Simulation summary

* S5SbTa [P2/m]: MACE-MPA-0 (machine-learned potential) lowest q = 0 optical phonon frequency ν_opt (minus sign if imaginary) -160.6 cm-1
* NaZnCO3F [P-6m2]: LDA formation energy from the elements -1.95 eV/atom
* La3GeN3O2 [Fmm2]: revTPSS conduction-band effective mass 0.82 m0
* tungsten trioxide (WO3) [P1], (001) in-plane biaxial strain of -0.75%: BLYP calculated minimum direct band gap 2.641 eV [measured: unstrained WO3 (P21/c): smallest direct gap = 3.5 eV (direct optical gap, photoelectrochemical)]
* Au2MgPbSn2 [R3m]: RPBE D(E) averaged from about 0.2 eV below to about 0.2 eV above E_F 0.418 states/eV per atom
* MnP-type platinum monogermanide: PET-OMAD-S (machine-learned potential) average volume per atom 16.1 Å³/atom [measured: volume = 16.08 Å³/atom (diffraction)]
* SnHfSiO6 [P2], -1% uniaxial strain along [010]: r²SCAN (remark: doubtful: it includes the strain energy of another functional's geometry) strain energy 0.241 meV/atom
* molybdenum phosphide (MoP) [P63/mmc], (0001) in-plane biaxial strain of +2%: GGA-PBEsol unit-cell parameter a 3.258 Å, lattice constant c 6.315 Å, volumetric mass density 7.260 g/cm3, mean distance to the closest neighbouring atom 2.456 Å, shortest Mo nearest-neighbour distance 2.456 Å, first-shell Mo bond distance (max.) 2.456 Å [measured: unstrained MoP (hexagonal, P-6m2): density = 7.34 g/cm³ (298 K)]
* Ag2CuSn [Pmm2], uniaxially strained by -1% along [001]: GGA-PBEsol average volume per atom 16.8 Å³/atom
* bismuth tellurochloride (BiTeCl), isolated sheet: GGA-PBE electron affinity χ 4.37 eV
* O7Os2Sb2 [Fd-3m]: AM05 (remark: doubtful: it includes the strain energy of another functional's geometry) formation energy from the elements -0.97 eV/atom
* Mg2GeZnS4 [P4mm]: GGA-PBE D(E) averaged from about 0.2 eV below to about 0.2 eV above E_F 0.049 states/eV per atom